| Crystal | Space group | System | experimental value | Theory | Remark | Result |
|---|---|---|---|---|---|---|
| CeCuSi | P63/mmc | - | a = 4.219, c = 7.955 Å (diffraction) | DFT-PBEsol | - | a 4.087 Å; c-axis lattice parameter 7.906 Å; density 6.730 g/cm3; avg. NN distance rNN 2.599 Å; mean interatomic distance between cerium and its 12 nearest neighbouring atoms 3.078 Å |
| PtCu3 | I4/mmm, #139 | - | - | DFT-r2SCAN | - | a 3.721 Å; c-axis lattice parameter 14.49 Å; density 12.77 g/cm3; avg. NN distance rNN 2.592 Å; mean interatomic distance between platinum and its 12 nearest neighbouring atoms 2.608 Å |
| MgIr2Sn2 | Pmmn | - | - | DFT-r2SCAN | - | a 4.328 Å; b-axis length 4.454 Å; c-axis lattice parameter 9.762 Å; density 11.40 g/cm3; avg. NN distance rNN 2.698 Å; mean interatomic distance between magnesium and its 12 nearest neighbouring atoms 2.954 Å |
| ScAgCuIn | F-43m, #216 | - | - | DFT-r2SCAN | - | a 6.566 Å; density 7.770 g/cm3; avg. NN distance rNN 2.843 Å; mean interatomic distance between indium and its 8 nearest neighbouring atoms 2.843 Å |
| chalcopyrite ZnSiAs2 | - | - | a = 5.59 Å (chalcopyrite), density = 4.69 g/cm³ (chalcopyrite, pycnometric) | DFT-HSE06 | - | a 5.624 Å; c-axis lattice parameter 10.92 Å; density 4.679 g/cm3; avg. NN distance rNN 2.387 Å; mean interatomic distance between arsenic and its 4 nearest neighbouring atoms 2.413 Å |
| WB2 | R-3m, #166 | - | WB2 (hexagonal): density = 12.75 g/cm³ | DFT-r2SCAN | - | a 2.928 Å; c-axis lattice parameter 11.56 Å; density 11.92 g/cm3; avg. NN distance rNN 1.955 Å; mean interatomic distance between boron and its 3 nearest neighbouring atoms 1.809 Å |
| TaV5 | P-3m1, #164 | - | - | DFT-r2SCAN | - | a 4.302 Å; c-axis lattice parameter 5.298 Å; density 8.522 g/cm3; avg. NN distance rNN 2.581 Å; mean interatomic distance between vanadium and its 8 nearest neighbouring atoms 2.636 Å |
| DyCuOSe | P4/nmm, #129 | - | a = 3.885, c = 8.701 Å (powder X-ray diffraction) | DFT-PBEsol | - | a 3.857 Å; c-axis lattice parameter 8.576 Å; density 8.355 g/cm3; avg. NN distance rNN 2.351 Å; mean interatomic distance between selenium and its 4 nearest neighbouring atoms 2.474 Å |
| scheelite-type BaWO4 | I41/a | - | a = 5.614, c = 12.715 Å (tetragonal), density = 6.4 g/cm³ (tetragonal) | DFT-HSE06 | - | a 5.659 Å; c-axis lattice parameter 12.72 Å; density 6.281 g/cm3; avg. NN distance rNN 1.945 Å; mean interatomic distance between tungsten and its 4 nearest neighbouring atoms 1.783 Å |
| Mn2VSi | F-43m | - | - | DFT-PBEsol | doubtful | a 5.671 Å; density 6.880 g/cm3; avg. NN distance rNN 2.456 Å; mean interatomic distance between manganese and its 8 nearest neighbouring atoms 2.456 Å |
| tetragonal GeP | I4mm, #107 | - | a = 3.544, c = 5.581 Å (powder, X-ray diffraction), density = 4.9 g/cm³ (tetragonal high-pressure phase (distorted NaCl), quenched, X-ray density) | DFT-r2SCAN | - | a 3.532 Å; c-axis lattice parameter 5.718 Å; density 4.823 g/cm3; avg. NN distance rNN 2.382 Å; mean interatomic distance between phosphorus and its 5 nearest neighbouring atoms 2.511 Å |
| Mg2Ga2S5 | - | two-dimensional structure | - | HSE06+D3 | - | a 3.686 Å; avg. NN distance rNN 2.338 Å; distance between the outermost atomic planes 12.02 Å |
| TiFe4Zn | F-43m, #216 | - | - | DFT-PBEsol | doubtful | a 6.586 Å; density 7.826 g/cm3; avg. NN distance rNN 2.452 Å; mean interatomic distance between titanium and its 16 nearest neighbouring atoms 2.762 Å |
| La4PTeSe2 | P2/m, #10 | - | - | DFT-r2SCAN | - | a 7.533 Å; b-axis length 4.357 Å; c-axis lattice parameter 7.678 Å; density 6.086 g/cm3; avg. NN distance rNN 3.045 Å; cell angle beta (conventional cell) 109.2 degrees |
| rock-salt TiN | Fm-3m, #225 | - | a = 4.244 Å, density = 5.4 g/cm³ (cubic, 293 K) | DFT-r2SCAN | - | a 4.240 Å; density 5.392 g/cm3; avg. NN distance rNN 2.120 Å; mean interatomic distance between titanium and its 6 nearest neighbouring atoms 2.120 Å |
| TaNbGa | I4mm, #107 | - | - | DFT-r2SCAN | - | a 3.420 Å; c-axis lattice parameter 8.751 Å; density 11.15 g/cm3; avg. NN distance rNN 2.817 Å; mean interatomic distance between tantalum and its 10 nearest neighbouring atoms 2.844 Å |
| Fe4CoIr7 | Cmmm, #65 | - | - | DFT-PBEsol | not the ground state | a 5.255 Å; b-axis length 15.67 Å; c-axis lattice parameter 3.699 Å; density 17.75 g/cm3; avg. NN distance rNN 2.544 Å; mean interatomic distance between iron and its 12 nearest neighbouring atoms 2.593 Å |
| LaPtGaN | P4/nmm | - | - | DFT-r2SCAN | - | a 3.972 Å; c-axis lattice parameter 8.949 Å; density 9.824 g/cm3; avg. NN distance rNN 2.173 Å; mean interatomic distance between platinum and its 8 nearest neighbouring atoms 2.647 Å |
| Cu4TiGeSe6 | Cm, #8 | - | - | DFT-r2SCAN | - | a 6.853 Å; b-axis length 11.66 Å; c-axis lattice parameter 6.830 Å; density 5.436 g/cm3; avg. NN distance rNN 2.389 Å; cell angle beta (conventional cell) 108.2 degrees |
| YNiCuZn | R3m, #160 | - | - | DFT-r2SCAN | - | a 4.160 Å; c-axis lattice parameter 13.52 Å; density 6.797 g/cm3; avg. NN distance rNN 2.521 Å; mean interatomic distance between zinc and its 6 nearest neighbouring atoms 2.454 Å |
| ZrMnGaC | P-6m2, #187 | - | - | DFT-PBEsol | - | a 3.114 Å; c-axis lattice parameter 12.87 Å; density 7.005 g/cm3; avg. NN distance rNN 2.248 Å; mean interatomic distance between gallium and its 6 nearest neighbouring atoms 2.787 Å |
| HfSSe | - | sheet, two layers, turned 180°, Se over Hf | - | r²SCAN+D3(BJ) | - | a 3.686 Å; avg. NN distance rNN 2.579 Å; distance between the outermost atomic planes 9.121 Å; spacing d between monolayer centers in the bilayer 6.138 Å |
| wolframite-type InVO4 | - | - | InVO4 (phase not stated): density = 4.61 g/cm³ (crystalline phase) | DFT-r2SCAN | - | a 4.745 Å; b-axis length 5.635 Å; c-axis lattice parameter 4.953 Å; density 5.766 g/cm3; avg. NN distance rNN 1.839 Å; cell angle beta (conventional cell) 92.21 degrees |
| SnSiO4 | Cmmm, #65 | - | - | DFT-HSE06 | - | a 6.242 Å; b-axis length 6.416 Å; c-axis lattice parameter 2.937 Å; density 5.951 g/cm3; avg. NN distance rNN 1.830 Å; mean interatomic distance between silicon and its 6 nearest neighbouring atoms 1.823 Å |